| Crystal | Symmetry | Case | Theory | Volume [Å3/atom] | experiment |
|---|---|---|---|---|---|
| TbMn4Al8 | No. 139 | - | DFT-PBE | 15 | - |
| In2Al2GaP5 | No. 5 | - | DFT-PBE | 23 | - |
| α-elemental magnesium | - | - | PBE+D2 | 21 | volume = 23.24 Å³/atom (diffraction) |
| corundum-type diindium trioxide | No. 167 | -1% biaxial strain in the (11-20) plane | PBE+D3(BJ) | 13 | unstrained In2O3 (R-3c): volume = 12.61 Å³/atom (diffraction) |
| ScCd3C | Pm-3m | - | PET-OMat-S (machine-learned potential) | 20 | - |
| In5Ga2P4As3 | No. 160 | - | GFN1-xTB (tight binding) | 26 | - |
| Mg3ZnO4 | No. 221 | at 15 GPa | DFT (r2SCAN) | 9 | - |
| Pd3Nb2Te8 | Pbam | - | PET-OMat-S+D3(BJ) (machine-learned potential) | 26 | - |
| Hf2PtNiGe2 | No. 115 | -1% biaxial strain in the (001) plane | PET-MAD-S 1.6 (machine-learned potential) | 18 | - |
| TiTaN2 | P4/mmm | - | PET-OMAD-S (machine-learned potential) | 10 | - |
| Sn2CO | No. 166 | - | DFT-PBE | 16 | - |
| ZrHf2IrSi4 | No. 6 | - | PET-OMat-S (machine-learned potential) | 16 | - |